At the RPBE level, TiCrN (space group P3m1) shows a ⟨v_F⟩ of 3.226 10⁵ m/s.
As measured, PtPdMn2 (L1_0 (CuAu-I type), Pt/Pd disordered, P4/mmm) has an ordered moment of 4.093 μB (for Mn, 296 K, neutron powder diffraction). At the DFT (PBEsol) level, PtPdMn2 (space group C2/m, monoclinic) (remark: not the ground state) shows a ⟨v_F⟩ of 3.580 10⁵ m/s and a largest atomic spin magnetic moment of 3.626 μ_B.